DFT results

| Formula | Space group | Case | Functional | Remark | Result | lab value |
|---|---|---|---|---|---|---|
| AlTi5Sb3 | P63/mcm | - | DFT-r2SCAN | - | formation energy -0.56 eV/atom | - |
| TiRbCl3 | Pm-3m | - | r²SCAN+U+rVV10 | - | formation energy -2.05 eV/atom | TiRbCl3 (phase not stated): formation enthalpy = -2.139 eV/atom |
| SnTaOF5 | P-1 | - | r²SCAN+rVV10 | - | volume 14.4 Å³/atom | - |
| SrBaSiO4 | P3m1 | - | DFT-r2SCAN | - | net magnetic moment 0.00 μB/atom | - |
| NH4P4NH2I8 | P1 | - | r²SCAN+D4 | - | density 3.51 g/cm³ | - |
| orthorhombic SnCsBr3 | - | - | r²SCAN+rVV10 | - | shear modulus 8 GPa; Young's modulus 21 GPa | - |
| V3CrO8 | C2/m | - | r²SCAN+U | - | density 4.70 g/cm³; energy above competing phases 35 meV/atom; states at Fermi level 0.17 per eV per atom | - |
| ordered Sr0.5Ca0.5TcO3 | Pmc21 | - | DFT-r2SCAN | - | largest atomic moment 1.50 μB; magnetisation 0.00 T; lead of parallel spins over the best other order -283 meV per magnetic atom | - |
| K2CO3 | P63/mmc | - | DFT-r2SCAN | - | volume 16.2 Å³/atom | K2CO3 (P21/c): volume = 15.71 Å³/atom (diffraction) |
| U4Lu2O13 | C2/m | - | DFT-r2SCAN | - | volume 11.9 Å³/atom | - |
| Pb3W2Tc2O13 | Cm | - | r²SCAN+U | - | calculated band gap 0.88 eV | - |
| CrWCl6 | P2/m | - | r²SCAN+U+rVV10 | - | largest atomic moment 2.78 μB; magnetisation 0.00 T; lead of parallel spins over the best other order -8 meV per magnetic atom | - |
| tetragonal Ni3Pr4O10 | - | - | DFT-r2SCAN | - | density 7.44 g/cm³; energy above competing phases 12 meV/atom; states at Fermi level 0.09 per eV per atom | - |
| AlCoLiO4 | C2/c | - | r²SCAN+U | - | volume 9.0 Å³/atom | - |
| ordered Ba0.5Ca0.5CO3 | P-6c2 | - | DFT-r2SCAN | - | calculated band gap 4.71 eV | - |
| Hf2FeCoAs2 | I-42d | - | DFT-PBE | - | density 10.36 g/cm³; energy above competing phases 121 meV/atom; cohesive energy 5.40 eV/atom; states at Fermi level 0.62 per eV per atom | - |
| LaSrI4 | C2/c | - | r²SCAN+rVV10 | - | calculated band gap 0.00 eV | - |
| Be2MgH6 | I-42d | - | DFT-r2SCAN | - | net magnetic moment 0.00 μB/atom | - |
| BeCaF4 | I41/a | - | G0W0 with the Bethe-Salpeter equation (from r²SCAN) | - | calculated optical gap by G0W0 and the Bethe-Salpeter equation 11.88 eV; energy of the lowest direct exciton by G0W0 and the Bethe-Salpeter equation 11.88 eV; calculated binding energy of the exciton that the optical gap counts 1.19 eV | - |
| NiCuO2 | C2/m | - | DFT-r2SCAN | - | density 6.58 g/cm³; cohesive energy 4.44 eV/atom | - |
| VPdF6 | P2/m | - | r²SCAN+U | - | calculated band gap 0.44 eV | - |
| Pd6Si2P | P-62m | - | DFT-r2SCAN | - | density 9.48 g/cm³; energy above competing phases 16 meV/atom; cohesive energy 4.76 eV/atom; states at Fermi level 0.16 per eV per atom | - |
| ScHgCsF6 | Pmmm | - | DFT-HSE06 | - | calculated band gap 3.96 eV | - |
| ZrPdSn | F-43m | - | DFT-HSE06 | - | formation energy -0.95 eV/atom | - |
| NbFe2P2 | I4/mmm | - | DFT-r2SCAN | - | density 7.36 g/cm³; energy above competing phases 205 meV/atom; cohesive energy 4.95 eV/atom; states at Fermi level 0.37 per eV per atom | - |
| Fe2NaF6 | P321 | - | r²SCAN+U | the magnetic order is undecided | largest atomic moment 4.09 μB; magnetisation 0.10 T; lead of parallel spins over the best other order -21 meV per magnetic atom | - |
| Fe3Lu2Si | P63/mmc | double counting: fixed, kelvin: 600 | PBEsol+DMFT at 600 K with a fixed double counting, paramagnetic | - | paramagnet's gap by DMFT 0.0 eV; mass enhancement by DMFT 3.0; electronic heat capacity coefficient γ by DMFT, per formula unit 134.3 mJ/(mol K²); paramagnet's largest lasting local moment along one axis by DMFT 1.3 μB; largest instantaneous local moment along one axis by DMFT 2.12 μB | - |
| RhBaSi | P4/nmm | - | linear response in PBEsol | - | electron-phonon coupling λ 0.31 | - |
| Mg3SiTe | P4/nmm | - | r²SCAN+rVV10 | - | volume 25.5 Å³/atom | - |
| Tl2PbF4 | P4/nmm | - | r²SCAN+rVV10 | - | density 8.94 g/cm³; cohesive energy 3.80 eV/atom | - |
| Au5CsTe3 | P21/m | - | r²SCAN+rVV10 | - | net magnetic moment 0.00 μB/atom | - |
| NiCs2Cl6 | Fm-3m | - | DFT-PBE | - | volume 31.9 Å³/atom | - |